First-principles data

At the rSCAN level, Ga₄AsSb₃ (space group P3m1) shows a near-Fermi-level density of states (DOS, window half-width ≈ 0.2 eV) of 0.027 states/eV per atom. According to DFT-PBE, InTi₂CN₂ (space group Cm) (remark: doubtful: the average over energy may be far from the value at the Fermi level itself, and can even change the other way) has a near-Fermi-level density of states (DOS, window half-width ≈ 0.4 eV) of 0.294 states/eV per atom. At the DFT-r2SCAN level, MoSnZr₂Se₈ (space group P2/m) shows a near-Fermi-level density of states (DOS, window half-width ≈ 0.4 eV) of 0.331 states/eV per atom. At the rev-vdW-DF2 level, a nanosheet of SnZrS₂Se₂ shows a ΔH_f of -0.86 eV per atom. According to DFT-PBEsol, TiMg₁₄Li (space group Amm2) has a near-Fermi-level density of states (DOS, window half-width ≈ 0.4 eV) of 0.567 states/eV per atom, a spin polarisation in the vicinity of the Fermi level of 3.79 % and a max. atomic spin moment m_s of 0.650 μ_B. At the MACE-MPA-0 (machine-learned potential) level, Ta₄OSe₇ (space group P3m1) (remark: doubtful: it includes the strain energy of another functional's geometry) shows a ΔH_f of -0.93 eV per atom. At the PET-OMAD-S+D3(BJ) (machine-learned potential) level, HfPtS4 (space group P2/m) (+2% biaxial strain in the (100) plane) (remark: without LO-TO splitting) shows a top zone-centre optical mode of 344 cm⁻¹. According to r2SCAN+rVV10, Ca2CdZn2O5 (space group R3m) has a computed smallest direct gap of 1.303 eV. At the DFT (LDA) level, NiPtFeCr (space group Pmm2) shows a near-Fermi-level density of states (DOS, window half-width ≈ 0.4 eV) of 1.023 states/eV per atom and a max. atomic spin moment m_s of 2.292 μ_B. According to DFT-PBE, Ga₃AlCu₄O₈ (space group P3̄m1) (+2.4% biaxial strain in the (0001) plane, other dimensions held) has a computed electronic band gap of 0.75 eV. According to vdW-DF, PbF₂ (space group Fm3̄m) (+2.4% biaxial strain in the (001) plane, other dimensions held) has a conduction-band effective mass of 0.67 m_0. According to DFT-PBE, a nanosheet of TiSSe has a near-Fermi-level density of states (DOS, window half-width ≈ 0.2 eV) of 0.251 states/eV per atom. At the DFT-PBEsol level, HgCd₃Te₄ (space group Pm) shows a lattice parameter along the a axis of 7.507 Å, a b lattice parameter of 4.584 Å, a c-axis lattice parameter of 7.913 Å, a density of 6.392 g/cm³, a mean NN distance of 2.803 Å and a conventional-cell β of 90.00 degrees. In experiments on Ir (Fm-3m), the bulk modulus is 355 GPa. According to DFT-PBE, fcc Ir has an incompressibility of 362 GPa. According to SevenNet-l3i5 (machine-learned potential), Ga₃In₂As₅ (space group R3m) has a volume of 26.1 A^3/atom. According to DFT-r2SCAN, Bi₅Sb₃ (space group R3m) has a lattice parameter along the a axis of 8.943 Å, a c-axis lattice parameter of 12.12 Å, a density of 8.371 g/cm³, a mean NN distance of 3.006 Å, a distance from antimony to the closest atom in its first coordination shell of 2.996 Å and a maximum first-shell Sb–neighbour separation r_max of 3.005 Å. At the SevenNet-l3i5 (machine-learned potential) level, SnAl₂CdO₆ (space group P6̄m2) shows a ΔH_f of -1.57 eV per atom. Measurements on NiAl (Pm-3m) at ambient pressure find a volume of 11.96 Å³/atom (diffraction). According to MEAM (force field), B2 NiAl (space group Pm-3m) (at 4.5 GPa) has a volume of 11.6 A^3/atom. In the lab, HgS (cinnabar, P3121) shows a longitudinal speed of sound of 2.4 km/s and a transverse speed of sound of 1.27 km/s. In the lab, HgS (phase not stated) shows a Debye temperature of 152 K (calorimetric, extrapolated to 0 K). At the DFT (LDA) level, metacinnabar (HgS) shows a v_L (polycrystal) of 3.366 km s⁻¹, a transverse wave speed c_T in a polycrystalline solid of 1.430 km s⁻¹ and a θ_D from elastic constants of 165.0 K. According to DFT-PBE, PdFeAs (space group P6̄2m) (remark: not the ground state) has a total magnetic moment per atom of 0.90 Bohr magnetons per atom. According to DFT-PBE, VTaCSi (space group R3m) has a near-Fermi-level density of states (DOS, window half-width ≈ 0.2 eV) of 0.904 states/eV per atom and a mean carrier speed at the Fermi energy of 3.470 10⁵ m/s. According to DFT-PBE, Rb2AgCrF6 (space group Fm-3m) has a volume of 16.8 A^3/atom. According to HSEsol, GaInNAs (space group P3m1) has a computed electronic band gap of 0.00 eV. At the PBE+D3(BJ) level, V₂S₃Se (space group P6̄m2) (+3% biaxial strain in the (0001) plane, other dimensions held) shows a total magnetic moment per atom of 0.28 Bohr magnetons per atom. According to SevenNet-l3i5 (machine-learned potential), AlNiAg (space group R3m) has an elastic stiffness c44 of 34.84 GPa, a Poisson's ratio (Voigt–Reuss–Hill average) of 0.397, a v_L (polycrystal) of 4.740 km s⁻¹, a transverse wave speed c_T in a polycrystalline solid of 1.957 km s⁻¹ and a θ_D from elastic constants of 265.6 K. At the PET-OMAD-S (machine-learned potential) level, filled skutterudite LaRu4As12 (space group Im-3) shows an incompressibility of 123 GPa. According to DFT-PBEsol, Hf₂PbBaO₆ (space group P4/mmm) has a computed electronic band gap of 3.42 eV. According to DFT (LDA), Na₂K₂OI₂ (space group I4/mmm) (+5.4% shear strain between [100] and [001]) has a computed smallest direct gap of 1.332 eV. According to DFT-PBEsol, GeSi3O8 (space group Immm) has a volume of 8.3 A^3/atom. At the DFT (LDA) level, Al₂AsBi (space group P3m1) (on the lattice of Al2AsSb) shows a computed electronic band gap of 0.00 eV. According to DFT-PBEsol, GaIn₃P₄ (space group P3m1) (+1% uniaxial strain along [1-100]) has a volume of 24.1 A^3/atom. According to GFN1-xTB (tight binding), Ti₃HfO₈ (space group C2/m) (-1% biaxial strain in the (100) plane) has a harmonic mean of the directional hole effective masses of 0.821 m_0, a strain-induced change in total energy of 1.450 meV atom⁻¹ and a mean biaxial stress (tension positive) of -2.372 GPa.